Calculated properties

CrLiO2 in C2/m, No. 12; PET-OMat-S (machine-learned potential) (remark: doubtful); average volume per atom: 9.2 Å3/atom [observed: CrLiO2 (R-3m): volume = 8.76 Å³/atom (diffraction)]